First-principles data

Calculations on NaAg5Po2F2 in I4/mmm with DFT-PBEsol yield a V/N of 19.7 Å³/atom.
With DFT-HSE06, we obtain for Mg2CdHgZn2Te6 in P2 ((001) biaxial strain, ε = +1.2%) a V/N of 29.5 Å³/atom.
With rMS-RPBEl, we obtain for MnRh2Al3 in P4/mmm a V/N of 13.3 Å³/atom.
Calculations on calcite-type zinc carbonate with DFT (LDA) yield a V/N of 8.9 Å³/atom. Experiment gives it a volume of 9.39 Å³/atom (diffraction).
With MACE-MPA-0 (machine-learned potential), we obtain for MgNiAgIn in F-43m a V/N of 17.0 Å³/atom.
With DFT-PBEsol, we obtain for LaAuSbH in P3m1 a V/N of 20.1 Å³/atom.
With HISS, we obtain for HfTe in Pnma a V/N of 23.6 Å³/atom.
Calculations on chalcopyrite CuBSe2 in I-42d (ε_[001] = -1.5%, uniaxial) with DFT-r2SCAN yield a V/N of 16.8 Å³/atom.
Calculations on AgAlO2 in P63/mmc with DFT-r2SCAN yield a V/N of 11.0 Å³/atom. When it is measured, the volume is 11.09 Å³/atom (diffraction).
Calculations on ordered Mg0.25Zn0.75O in Cmmm with PET-MAD-S 1.6 (machine-learned potential) yield a V/N of 9.6 Å³/atom.
With DFT-r2SCAN, we obtain for Ti2AlN MAX phase ((0001) biaxial strain, ε = -0.5%) a V/N of 13.0 Å³/atom.
With DFT-HSE06, we obtain for PtCoO2 in R-3m (-1.5% biaxial strain in the (10-10) plane) a V/N of 10.0 Å³/atom.
With DFT (LDA), we obtain for ZrPd2In in Fm-3m a V/N of 16.9 Å³/atom.
Calculations on 3R-MoTe2 in R3m with rev-vdW-DF2 yield a V/N of 25.7 Å³/atom. As measured, MoTe2 (P63/mmc) has a volume of 24.96 Å³/atom (diffraction).
With DFT-r2SCAN, we obtain for AgInTe2 in I-42m (-1% biaxial strain in the (110) plane) a V/N of 34.4 Å³/atom. When unstrained AgInTe2 (I-42d) is measured, the volume is 33.02 Å³/atom (diffraction).
With DFT-PBEsol, we obtain for Ruddlesden–Popper Sr3Ti2O7 ((001) biaxial strain, ε = +1.6%) a V/N of 13.0 Å³/atom. In experiments on unstrained Sr3Ti2O7 (I4/mmm), the volume is 12.92 Å³/atom (diffraction).
With DFT-r2SCAN, we obtain for bismuth arsenate (BiAsO4) in Pbcn a V/N of 13.2 Å³/atom. Experimentally, BiAsO4 (P21/c) has a volume of 13.35 Å³/atom (diffraction).
With DFT-PBEsol, we obtain for Sc4Sb3Se in Cmmm a V/N of 23.3 Å³/atom.
With PET-MAD-S 1.6 (machine-learned potential), we obtain for MgZnIn4O8 in R3m a V/N of 12.6 Å³/atom.
With DFT-r2SCAN, we obtain for InAlSb2 in P3m1 (-2.25% biaxial strain in the (0001) plane) a V/N of 31.2 Å³/atom.
With SevenNet-l3i5 (machine-learned potential), we obtain for PrOF in P4/nmm a V/N of 13.8 Å³/atom.
With PET-OMat-S (machine-learned potential), we obtain for ZrNbFe2 in P4/mmm a V/N of 15.3 Å³/atom.
With DFT-PBEsol, we obtain for In2Te in R-3m a V/N of 29.7 Å³/atom.
With WC, we obtain for ZnIn2 in I4/mcm a V/N of 21.7 Å³/atom.
With PET-OMat-S (machine-learned potential), we obtain for Na2MoF5 in P4/mmm (remark: not the ground state) a V/N of 18.1 Å³/atom.
With r²SCAN+rVV10, we obtain for spinel MgV2O4 (ε_[001] = -0.8%, uniaxial) (remark: not the ground state) a V/N of 10.5 Å³/atom. As measured, unstrained MgV2O4 (Fd-3m) has a volume of 10.66 Å³/atom (diffraction).
Calculations on CuSnBi in F-43m (under 4.5 GPa) with HSE12 yield a V/N of 22.9 Å³/atom.
With DFT-r2SCAN, we obtain for hcp cadmium in P63/mmc (under 1.5 GPa) a V/N of 21.4 Å³/atom. When Cd (P63/mmc) at ambient pressure is measured, the volume is 21.59 Å³/atom (diffraction).
With DFT-HSE06, we obtain for AgCuPS4 in I-4 ((001) biaxial strain, ε = -1.5%) a V/N of 21.9 Å³/atom.
With DFT-r2SCAN, we obtain for BaCu2GeS3Se in P1 ((100) biaxial strain, ε = -2%) a V/N of 22.5 Å³/atom.
Calculations on InGaAl2N4 in I-4 with DFT-PBEsol yield a V/N of 11.8 Å³/atom.
With OFR2, we obtain for YScAg4 in C2/m a V/N of 19.4 Å³/atom.